{"formula": "Tl2TeI6", "sg": "P21/c, No. 14", "case": "lattice parameters and atomic positions from r2SCAN+rVV10", "xc": "hybrid DFT (HSE06)", "calculated direct band gap [eV]": 2.16, "lab value": "optical gap = 1.47 eV (optical)"}